We ran optB86b-vdW on AlGeSe3 (P-31m) and found that its volume is 23.6 A^3/atom.
We ran r2SCAN+D4 on Cd3O5H4 (P-3m1) and found that its volume is 10.5 A^3/atom.
When Sc3As2S (Immm) is calculated with r2SCAN, the volume is 19.6 A^3/atom.
We ran vdW-DF-cx on the lead bismuth selenide Pb2Bi2Se5 (P-3m1) and found that its volume is 28.5 A^3/atom.
When the gallium selenide Ga11Se16 (P-4m2) is calculated with r2SCAN, the volume is 22.7 A^3/atom.
We ran r2SCAN+U on Bi2CdMnO6 (C2/c) and found that its volume is 12.9 A^3/atom.
We ran r2SCAN on ZrAg2 intermetallic (I4/mmm) and found that its volume is 18.9 A^3/atom.
When the cesium copper titanium telluride Cs2Cu2TiTe4 (C222) is calculated with r2SCAN+rVV10, the volume is 31.9 A^3/atom.
We ran r2SCAN on the scandium palladium silicide ScPdSi (Pnma) and found that its volume is 16.5 A^3/atom.
We ran r2SCAN on the scandium titanium nitride ScTi3N4 (I4/mmm) and found that its volume is 9.9 A^3/atom.
Experimentally, ZrNi2Si2 (I4/mmm) has a volume of 13.61 Å³/atom (diffraction). When the zirconium nickel silicide ZrNi2Si2 (I4/mmm) is calculated with r2SCAN, the volume is 13.6 A^3/atom.
We ran r2SCAN on the barium bismuth oxide Ba4Bi2O (I4mm) and found that its volume is 37.9 A^3/atom.
We ran r2SCAN on HfAu intermetallic (P4/mmm) and found that its volume is 19.4 A^3/atom.
We ran r2SCAN on YSc2Zn (Pnma) and found that its volume is 24.0 A^3/atom.
We ran r2SCAN on the lithium vanadium chloride Li3VCl6 (C2) and found that its volume is 20.0 A^3/atom.
When the yttrium indium selenide YInSe3 (Cmc21) is calculated with HSE06+D3, the volume is 27.9 A^3/atom.
When the cesium hafnium selenide Cs2Hf3Se6 (P21/c) (spin polarisation off) is calculated with r2SCAN+rVV10, the volume is 29.2 A^3/atom.
We ran r2SCAN on Pt2AgGa intermetallic (P4/mmm) and found that its volume is 15.4 A^3/atom.
When SmPdAl intermetallic (Pnma) is calculated with r2SCAN, the volume is 20.5 A^3/atom.
When the tantalum tungsten selenide Ta5WSe2 (P4mm) (spin polarisation off) is calculated with r2SCAN+rVV10, the volume is 18.5 A^3/atom.
When Rb3Nb(O2)4 (rubidium tetraperoxoniobate) (I-42m) is calculated with r2SCAN, the volume is 16.7 A^3/atom.
We ran r2SCAN on the potassium strontium niobium oxide KSrNb2O6 (P4/mmm) and found that its volume is 12.9 A^3/atom.
When BaCu2Sn2 (C2/m) is calculated with r2SCAN+rVV10, the volume is 23.9 A^3/atom.
As measured, SrSc2S4 (Pnma) has a volume of 21.44 Å³/atom (diffraction). We ran r2SCAN+rVV10 on the strontium scandium sulfide SrSc2S4 (Pnma) and found that its volume is 21.5 A^3/atom.